{"compound": "CsCl-type PdLi", "space_group": "Pm-3m, No. 221", "method": "LDA", "calculated VBM–CBM gap [eV]": 0.00}
{"compound": "NiAs-type titanium(II) selenide", "method": "PET-OMat-S (machine-learned potential)", "remark": "without LO-TO splitting", "ω_max(Γ) [cm⁻¹]": 259}
{"compound": "AsTe", "space_group": "Fm-3m, No. 225", "system": "-0.5% biaxial strain in the (111) plane", "method": "PBEsol", "lattice parameter a [Å]": 5.833, "calculated density [g/cm^3]": 6.779, "mean distance to the closest neighbouring atom [Å]": 2.916, "distance from arsenic to the closest atom in its first coordination shell [Å]": 2.916, "longest As–neighbour distance in the first coordination sphere [Å]": 2.916, "strain perpendicular to the (111) plane [%]": 0.811}
{"compound": "CsCdI2Br", "space_group": "Pmmm, No. 47", "system": "+2.4% uniaxial strain along [010]", "method": "PBEsol", "minimum optical phonon frequency ω_min at the Γ point (imaginary modes negative) [cm⁻¹]": 25.27, "direction-averaged optical dielectric constant": 4.545}
{"compound": "WSiC2", "space_group": "R3m, No. 160", "method": "PBEsol", "minimum optical phonon frequency ω_min at the Γ point (imaginary modes negative) [cm⁻¹]": 132.7}
{"compound": "SiGe", "space_group": "P6_3/mmc, No. 194", "method": "PBEsol", "K0 [GPa]": 83}
{"compound": "MnCo3O6", "space_group": "Cmmm, No. 65", "method": "PBE+U", "volume [Å^3/atom]": 9.6}
{"compound": "Ti4IrCu3", "space_group": "P4/mmm, No. 123", "method": "r2SCAN", "remark": "doubtful: it includes the strain energy of another functional's geometry", "ΔHf [eV/atom]": -0.30}
{"compound": "Pb2SbNbO6", "space_group": "Amm2, No. 38", "method": "PW91", "remark": "doubtful: it relaxed to a cell whose proportions differ from the given one's by over 8%", "ΔHf [eV/atom]": -1.68}
{"compound": "ZrZn3", "space_group": "Fm-3m, No. 225", "method": "PBE", "remark": "without LO-TO splitting", "ω_max(Γ) [cm⁻¹]": 203}
{"compound": "zincblende aluminium antimonide", "method": "RPBE", "ΔHf [eV/atom]": -0.22, "experiment": "formation enthalpy = -50.2 kJ/mol (zincblende, 300 K)"}
{"compound": "Rb2Cs2PBr", "space_group": "R-3m, No. 166", "system": "on the lattice of Rb2Cs2PCl", "method": "PET-MAD-S 1.6 (machine-learned potential)", "isotropic shear modulus μ (Hill approximation) [GPa]": 4.90, "polycrystalline Young's modulus (Hill) [GPa]": 13.04, "elastic stiffness c11 [GPa]": 23.29, "elastic stiffness c12 [GPa]": 10.94, "elastic stiffness c13 [GPa]": 9.72, "elastic stiffness c33 [GPa]": 14.03}
{"compound": "Al3Sb2P", "space_group": "Cmc21", "method": "HSE06@PBE", "calculated minimum vertical band gap [eV]": 2.004}
{"compound": "Sn3CdO4", "system": "sheet", "method": "HSE06@PBE", "calculated VBM–CBM gap [eV]": 2.38}
{"compound": "AlGaN2", "space_group": "P3m1", "method": "r2SCAN", "calculated minimum vertical band gap [eV]": 3.319}
{"compound": "MnNb2O6", "space_group": "P42/mnm", "system": "-1.6% uniaxial strain along [110]", "method": "CHGNet 0.3.0 (machine-learned potential)", "volume [Å^3/atom]": 12.2, "experiment": "unstrained MnNb2O6 (Pbcn): volume = 11.73 Å³/atom (diffraction)"}
{"compound": "PbTi2SiO8", "space_group": "P3m1", "method": "PBE", "directionally averaged hole effective mass (harmonic mean) [m0]": 3.426}
{"compound": "TaNb4N5", "space_group": "C2/m, No. 12", "method": "PET-OMat-S (machine-learned potential)", "volume [Å^3/atom]": 11.1}
{"compound": "BiTeCl (bismuth telluride chloride)", "space_group": "P6_3mc, No. 186", "method": "LDA", "remark": "without LO-TO splitting", "ω_max(Γ) [cm⁻¹]": 196}
{"compound": "zincblende indium(III) phosphide", "space_group": "F-43m, No. 216", "system": "+0.75% uniaxial strain along [110]", "method": "LDA", "calculated VBM–CBM gap [eV]": 0.56, "experiment": "unstrained InP (zincblende, F-43m): band gap = 1.42 eV"}
{"compound": "TaZn2", "space_group": "P6_3/mmc, No. 194", "method": "PBE", "volume [Å^3/atom]": 15.0}
{"compound": "V4Co4N", "space_group": "Imm2", "system": "-3% uniaxial strain along [010]", "method": "PBEsol", "lattice parameter a [Å]": 5.779, "cell parameter along the b axis [Å]": 6.116, "c lattice constant [Å]": 5.454, "calculated density [g/cm^3]": 7.814, "mean distance to the closest neighbouring atom [Å]": 2.005, "distance from nitrogen to the closest atom in its first coordination shell [Å]": 1.823}
{"compound": "In2SeS", "space_group": "P-6m2, No. 187", "method": "optB88-vdW", "remark": "doubtful: it includes the strain energy of another functional's geometry", "ΔHf [eV/atom]": -0.56}
{"compound": "HfMoSi2C4", "space_group": "P3m1, No. 156", "method": "RPBE", "remark": "doubtful: it includes the strain energy of another functional's geometry", "ΔHf [eV/atom]": 0.04}